With DFT (r2SCAN), we obtain for La4Rh7P6 (Im-3m) a shear modulus of 40.1 GPa, an E of 109 GPa and a universal elastic anisotropy index of 3.3.
With DFT (r2SCAN), we obtain for CaRu3B2 (P6/mmm) a shear modulus of 77.5 GPa, an E of 207 GPa and a universal elastic anisotropy index of 0.76.
Calculations on hexagonal Pt₃Ir₃Zr₁₀ (P-62m, No. 189) with DFT (r2SCAN) yield a shear modulus of 48.4 GPa, an E of 132 GPa and a universal elastic anisotropy index of 0.10.
With r2SCAN+rVV10, we obtain for hexagonal PtCa₆Sb₂ (P-62m, No. 189) a shear modulus of 21.5 GPa, an E of 55.3 GPa, a Poisson coefficient of 0.29, a bulk modulus −V(∂P/∂V) of 43.5 GPa and a universal elastic anisotropy index of 0.01.
Calculations on Sr2Zn3Ga5 (P-4m2) with DFT (r2SCAN) yield a shear modulus of 27.1 GPa and a universal elastic anisotropy index of 0.25.
Calculations on tetragonal Al₈Cr (I4/mmm, No. 139) with DFT (r2SCAN) yield a shear modulus of 25.7 GPa, an E of 70.6 GPa and a universal elastic anisotropy index of 1.5.
Calculations on cubic RuV₇ (Im-3m, No. 229) with DFT (r2SCAN) yield a shear modulus of 41.5 GPa, an E of 117 GPa and a universal elastic anisotropy index of 2.2.
Calculations on tetragonal MnCr₄ (I4/m, No. 87) with DFT (r2SCAN) yield a shear modulus of 61.0 GPa, an E of 142 GPa, a bulk modulus −V(∂P/∂V) of 69.7 GPa and a universal elastic anisotropy index of 5.7.
Calculations on tetragonal Sn₃Pd₄La₂Si (P-4m2, No. 115) with DFT (r2SCAN) yield a shear modulus of 17.2 GPa, an E of 48.9 GPa and a universal elastic anisotropy index of 2.2.
Calculations on cubic InRhRuTa (F-43m, No. 216) with DFT (r2SCAN) yield a shear modulus of 48.1 GPa, an E of 135 GPa and a universal elastic anisotropy index of 6.1.
Calculations on La3Ni7Ru2 (R-3m) with DFT (r2SCAN) yield a shear modulus of 48.3 GPa and a universal elastic anisotropy index of 0.14.
With DFT (r2SCAN), we obtain for cubic RhCoMnTi (F-43m, No. 216) a shear modulus of 63.6 GPa, an E of 170 GPa and a universal elastic anisotropy index of 1.8.
Calculations on hexagonal Al₃Pd₂U (P6/mmm, No. 191) with DFT (r2SCAN) yield a shear modulus of 74.0 GPa, an E of 185 GPa, a Poisson coefficient of 0.25, a bulk modulus −V(∂P/∂V) of 125 GPa, a universal elastic anisotropy index of 0.04 and a bulk/shear modulus ratio of 1.69. Measurements on it find a bulk modulus of 159 GPa (powder, 295 K, synchrotron XRD in diamond anvil cell).
Calculations on orthorhombic Ga₃PdLa₂ (Fmmm, No. 69) with DFT (r2SCAN) yield a shear modulus of 17.3 GPa, an E of 48.0 GPa and a universal elastic anisotropy index of 4.4.
With DFT (r2SCAN), we obtain for Mg2Ir3Ge (R-3m) a shear modulus of 69.5 GPa, an E of 185 GPa, a Poisson coefficient of 0.33, a bulk modulus −V(∂P/∂V) of 184 GPa, a universal elastic anisotropy index of 0.80 and a bulk/shear modulus ratio of 2.65.
With DFT (r2SCAN), we obtain for tetragonal Co₃MoTi₄ (P4/mmm, No. 123) a shear modulus of 73.0 GPa, an E of 191 GPa and a universal elastic anisotropy index of 0.05.
With DFT (r2SCAN), we obtain for cubic Pd₇Ni (Fm-3m, No. 225) a shear modulus of 62.0 GPa, an E of 167 GPa, a Poisson coefficient of 0.35, a ρ of 11.4 g/cm³, a bulk modulus −V(∂P/∂V) of 181 GPa and a universal elastic anisotropy index of 0.81.